Formula	Space group	Functional	Remark	Highest Γ-point phonon frequency [1/cm]	measured
chalcopyrite ZnGeP2	I-42d	PBE+D3	without LO-TO splitting	392	highest zone-centre phonon 399 cm⁻¹ (optical phonon spectroscopy)
Bi2MnTe4 (manganese bismuth telluride)	R-3m	BEEF-vdW	without LO-TO splitting	143	-
YbTe (ytterbium monotelluride)	Fm-3m	PBE0	without LO-TO splitting	103	zone-centre TO phonon 98 cm⁻¹ (IR)
tetragonal Na3PS4	P-421c	HSE06+D3	without LO-TO splitting	587	highest zone-centre phonon 570 cm⁻¹ (powder, 100 K, Raman)
RbFeMo2O8	P-3m1	optB88-vdW	without LO-TO splitting	930	-
zinc-blende GaAs	F-43m	PBEsol, harmonic, on the crystal relaxed again in that	without LO-TO splitting	263	highest zone-centre phonon 268.2 cm⁻¹ (far-infrared ellipsometry)
Mo2Bi2O9	P21/c	revPBE+D3	D3 may have made this false; without LO-TO splitting	900	-
diamond-cubic germanium	-	PET-OMat, harmonic, on a structure that the potential relaxed and DFT didn't	without LO-TO splitting	277	highest zone-centre phonon 301 cm⁻¹ (Raman spectroscopy)
alpha-Sn	Fd-3m	PET-MAD, harmonic, on a structure that the potential relaxed and DFT didn't	without LO-TO splitting	180	Sn (alpha-Sn, diamond structure, Fd-3m): highest zone-centre phonon 197 cm⁻¹ (film, Raman spectroscopy)
CsCl-type cesium iodide	-	revPBE+D3	without LO-TO splitting	54	highest zone-centre phonon 63.71 cm⁻¹ (measured phonon dispersion)
zinc-blende HgSe	F-43m	PET-MAD, harmonic, on a structure that the potential relaxed and DFT didn't	without LO-TO splitting	111	highest zone-centre phonon 133 cm⁻¹ (90 K, Raman scattering)
geikielite (MgTiO3)	R-3	DFT-HSE06	without LO-TO splitting	727	highest zone-centre phonon 714 cm⁻¹ (powder, 293 K, Raman spectroscopy)